Computed values

Within GGA-PBEsol, the (11-20) surface plane of ZnSiN2 [No. 166] (5.6 Å film) is found to have a surface formation energy of 1.7 J/m^2.
The (0001) surface plane of 2H-Ag (9.6 Å film) was studied in PW91, where its surface formation energy equals 0.8 J/m^2. Experiment gives Ag (Fm-3m) a mean surface energy of 1.14 J/m² (crystal-vapor).
Neutral interstitial Ga in wurtzite GaAs (36-atom cell) was studied in GGA-PBEsol, where its largest host-atom relaxation distance equals 0.123 Å.
AuAlC2N4 [No. 12] was studied in GGA-PBE, where its incompressibility equals 89 GPa.
The (100) surface plane of Hf3SiO8 [No. 65] (9.9 Å film) was studied in GGA-PBEsol, where its ⟨d_NN⟩ equals 1.904 Å, its extent of the slab's atomic coordinates along the surface normal equals 8.976 Å and its shortest interatomic contact equals 1.725 Å.
Within AM05, a neutral O vacancy (site 3 of 6) in MgGeO3 [No. 1] (30-atom cell) is found to have a calculated largest energy gap near the Fermi level of 0.943 eV and a calculated E_LUMO − E_HOMO of 0.943 eV. In the lab, undoped MgGeO3 (Pbca) shows an optical gap of 5.68 eV (polycrystal, 295 K, diffuse reflectance).
C15 EuPd2 was studied in GGA-PBEsol, where its maximum atom-resolved spin moment equals 6.550 μ_B. As measured, it has an ordered moment of 7 μB (single crystal, for Eu, magnetization).
A nanosheet of WSSe [No. 156] (3 layers) was studied in HSE06@PBE, where its calculated E_g (direct) equals 1.096 eV. Experimentally, WSSe (alloy, P63/mmc) has an optical gap of 1.77 eV (1 layer, micro-photoluminescence peak).
A sheet of WMoS3Se [Cm] (3 layers) was studied in PBE+D3(BJ), where its cleaving energy equals 0.6 J/m^2.
Sb2Te3 [No. 62] was studied in r²SCAN+rVV10, where its calculated largest energy gap near the Fermi level equals 0.353 eV and its calculated E_LUMO − E_HOMO equals 0.353 eV. In experiments on Sb2Te3 (rhombohedral tetradymite-type, R-3m), the band gap is 0.26 eV (4.2 K, tunnelling spectroscopy).
Within DFT-LDA, the (110) surface plane of chalcopyrite CuInS2 (3.9 Å film) (remark: doubtful: it includes the strain energy of another functional's geometry) is found to have a surface formation energy of 0.6 J/m^2.
Within GGA-PBEsol, ordered Al0.4In0.2Ga0.4Sb [No. 5] is found to have a formation energy of -0.1 eV per atom.